SrAg2ZrSe4 (Cmm2, no. 35) by DFT-r2SCAN (remark: doubtful: it relaxed to a cell whose proportions differ from the given one's by over 8%) → bulk modulus 45 GPa
Pb2ZrTiO6 (lead zirconate titanate 50/50) (P4/mmm, no. 123) by PET-OMat-S (machine-learned potential) → bulk modulus 161 GPa; vs lab value: PbZr0.5Ti0.5O3 (alloy): bulk modulus 76 GPa (ceramic, sample possibly porous)
Ti3Sn (Pm-3m, no. 221) by WC → bulk modulus 124 GPa
La3Pb7 (Cmmm) by PET-MAD-S 1.6 (machine-learned potential) → bulk modulus 38 GPa
WTaGeSi3 (P4mm, no. 99) by SevenNet-l3i5 (machine-learned potential) → bulk modulus 200 GPa
BiIn2GaO6 (R3, no. 146) by SevenNet-l3i5 (machine-learned potential) → bulk modulus 145 GPa
Nb3Si (Pm-3n), on the lattice of Mo3Si by PET-OMat-S (machine-learned potential) → bulk modulus 321 GPa
CaMgPt6O8 (Pm-3, no. 200) by MACE-MPA-0 (machine-learned potential) → bulk modulus 179 GPa
AuCu3-type ScIn3 (Pm-3m) by MACE-MPA-0 (machine-learned potential) → bulk modulus 57 GPa
Fe3PdPt3Ni5 (Pmmm) by MACE-MPA-0 (machine-learned potential) → bulk modulus 209 GPa
LaGa2N3 (P-3m1, no. 164) by DFT-PBEsol → bulk modulus 162 GPa
fluorite TiO2 (Fm-3m) by PET-MAD-S 1.6 (machine-learned potential) → bulk modulus 272 GPa; vs lab value: TiO2 (tetragonal): bulk modulus 206 GPa (polycrystal, 293 K)
Li3Cd (Fm-3m, no. 225) by DFT-PBEsol → bulk modulus 24 GPa
Al3N2P (Imm2, no. 44) by DFT (LDA) → bulk modulus 152 GPa
K2CdZnAs2 (P-6m2) by PET-MAD-S 1.6 (machine-learned potential) (remark: doubtful: the cell is unstable against strain in DFT) → bulk modulus 34 GPa
Al4NP2As (R3m) by PET-MAD-S 1.6 (machine-learned potential) → bulk modulus 91 GPa
B2 RhAl (Pm-3m) by DFT-r2SCAN → bulk modulus 216 GPa
ScPb2NbO6 (Amm2, no. 38) by MACE-MPA-0 (machine-learned potential) → bulk modulus 93 GPa
Al4Te2SeS (P31m, no. 157) by PET-MAD-S 1.6+D3(BJ) (machine-learned potential) → bulk modulus 24 GPa
PbSe (lead(II) selenide) (Fm-3m, no. 225), at the lattice parameters of PbS by DFT-r2SCAN → bulk modulus 83 GPa; vs lab value: PbSe (rock salt, Fm-3m): bulk modulus 47.9 GPa (298 K, high-pressure neutron powder diffraction)
Li2TaNbO6 (R-3, no. 148) by DFT-PBEsol → bulk modulus 149 GPa
Ge2OF5 (C2/m, no. 12) by SevenNet-l3i5 (machine-learned potential) → bulk modulus 73 GPa
SrTiO3 (P4mm) by PBEsol+U (remark: doubtful) → bulk modulus 183 GPa; vs lab value: SrTiO3 (cubic perovskite, Pm-3m): bulk modulus 174 GPa (adiabatic)
AgInSn2 (P-6m2) by MACE-MPA-0 (machine-learned potential) → bulk modulus 42 GPa
ScAlP2 (P3m1) by PET-OMat-S (machine-learned potential) → bulk modulus 67 GPa
SiAs2 (Pa-3), on the lattice of SiP2 by PBE+D3 → bulk modulus 178 GPa
Nb2CoNi (Pmmm, no. 47) by PET-OMat-S (machine-learned potential) → bulk modulus 189 GPa
HfSi3O8 (P2/m, no. 10) by DFT-PBE → bulk modulus 252 GPa
Ga4Te2SeS (P3m1, no. 156) by PBE+D3(BJ) → bulk modulus 30 GPa
NiPd (P4/mmm), P4/mmm order with 22% unlike pairs by MEAM (force field) → bulk modulus 188 GPa
GaAlNP (P3m1, no. 156) by DFT-PBE → bulk modulus 109 GPa
Mg (magnesium metal) (C2/m, no. 12) by DFT-PBEsol → bulk modulus 38 GPa; vs lab value: Mg (P63/mmc): bulk modulus 35.4 GPa (300 K)